DFT results

MnZnP7 [P1] by DFT-r2SCAN => low-frequency dielectric constant 21.4
AgCu2TaS4 [P-42m] by r2SCAN+rVV10 => volume 22.3 Å³ per atom
MoTc2 [P-3m1] by r2SCAN+rVV10 => B0 305 GPa
ScNiAl2 [Cmcm] by DFT-r2SCAN => G 73 GPa, Young's modulus 180 GPa
Mn3TaO8 [Immm] by DFT-HSE06 => highest magnetic moment on any atom 3.26 Bohr magnetons, μ0M 0.00 T, energetic preference for ferromagnetism over the lowest-lying alternative ordering -10 meV per magnetic atom
CsInTe2 [I4/mcm] by r2SCAN+rVV10 => ρ 5.35 g cm⁻³, signed distance to the hull of all other phases (positive above) -70 meV/atom, energy of cohesion 3.01 eV/atom
BeP2 [I41/amd] by r2SCAN+rVV10 => net magnetic moment μ 0.00 μB/atom
V5WSi2 [Pmn21] by anisotropic Eliashberg theory in r2SCAN => superconducting transition temperature from anisotropic Eliashberg theory with the r2SCAN functional 28.7 K
Fe8Co7Cu [Pm-3m] by DFT-r2SCAN => G 105 GPa, Young's modulus 268 GPa
Li2HgTe2 [Fdd2] by r2SCAN+rVV10 => formation energy -0.70 eV/atom
alpha-SnSe [Pnma], (100) surface by r2SCAN+rVV10 => surface energy σ 0.27 J/m²
delafossite PrCuO2 by r2SCANh (remark: 4f moments left out) => net magnetic moment μ 0.00 μB/atom
SrF2 [P63/mmc] by HSE06+D3 => formation energy -3.85 eV/atom; vs lab value: SrF2 (Fm-3m): formation enthalpy = -1216.3 kJ/mol (298 K)
Sc5Zr3N8 [R-3m] by DFT-r2SCAN => formation energy -2.13 eV/atom
anatase TiO2 [I41/amd], temperature: 300 by DFT-HSE06 => largest principal value of the lattice thermal conductivity tensor at 300 K (HSE06, phonon BTE) 12.32 W/mK, Tr(κL)/3 of the isotope-pure crystal at 300 K from the phonon Boltzmann equation with HSE06 10.34 W/mK, 4-phonon scattering normalised by total scattering for heat-transporting modes at 300 K (phonon Boltzmann equation, HSE06 hybrid DFT) 12.2 %, phonon MFP at 50% of cumulative κL at 300 K from the HSE06 Boltzmann transport equation 22.8 nm, phonon thermal conductivity along a at 300 K from the BTE with HSE06 force constants 12.32 W/mK, HSE06-BTE κl ∥ b at 300 K 12.32 W/mK; vs lab value: TiO2 (I41/amd): thermal conductivity = 13.9 W/(m K) (film, 345 nm, in the basal plane, 295 K, beam-offset time-domain thermoreflectance)
beta-HBO2 by TASK => theoretical smallest vertical gap minus fundamental gap at the TASK level 0.02 eV